Computed values

compound; symmetry; case; method; remark; result; experimental value
rutile (TiO2); -; +2.4% biaxial strain in the (100) plane; GW (G0W0@LDA); -; calculated E_gap 3.07 eV; unstrained TiO2 (rutile, P42/mnm): band gap 3.0 eV (bulk)
MoReTe4; -; isolated sheet; BLYP; -; calculated E_gap 0.00 eV; -
orthorhombic ScTaO4; Cmc2_1; -; PBE; doubtful; directionally averaged hole effective mass (harmonic mean) 1.488 m₀; -
monoclinic CuGaCl4; C2/m; -; rev-vdW-DF2; -; calculated E_gap 0.48 eV; -
AlN; -; -; PBE; -; cell volume per atom 10.7 Å^3/atom; volume 10.43 Å³/atom (diffraction)
murashkoite (FeP); -; +1.5% biaxial strain in the (001) plane; PET-OMat-S (machine-learned potential); -; "strain energy 6.001 meV/atom; mean in-plane stress σ∥ (positive = tensile) 5.468 GPa"; -
rhombohedral Sr2HgGa2O6; R-3m; on the lattice of Ba2HgGa2O6; PBE+D3; -; calculated Eg (direct) 0.645 eV; -
YScTa2O8; P2; -; PBEsol; -; calculated E_gap 4.13 eV; -
monoclinic Mo4Se5S3; Cm; -; rev-vdW-DF2; -; directionally averaged hole effective mass (harmonic mean) 0.921 m₀; -
monoclinic RbAu3S2; C2/m; -1.5% uniaxial strain along [010]; r2SCAN; -; "lattice constant a 19.91 Å; unit-cell edge length b 4.360 Å; c-axis lattice parameter 8.411 Å; volumetric mass density 7.375 g/cc; mean nearest-neighbour (NN) spacing 2.482 Å; distance from sulfur to the closest atom in its first coordination shell 2.305 Å"; -
LiBiH6; R-3; -; r2SCAN; doubtful: it includes the strain energy of another functional's geometry; formation energy 0.50 eV per atom; -
Cs4RhCuC4; P-3m1; +4.5% biaxial strain in the (11-20) plane, other dimensions held; PBEsol; doubtful; electron effective mass 0.61 m₀; -
HfZr3O8; Cmmm; -; GW (G0W0@PBE); -; calculated E_gap 4.82 eV; -
tetragonal Ga2AlP3; I-4m2; -; PET-MAD-S 1.6+D3(BJ) (machine-learned potential); -; bulk modulus K 82 GPa; -
tetragonal Sn2TiNbO6; P4/mmm; -; PBE; -; formation energy -2.09 eV per atom; -
Rh; Fm-3m; -; PBEsol; -; cell volume per atom 13.6 Å^3/atom; volume 13.75 Å³/atom (diffraction)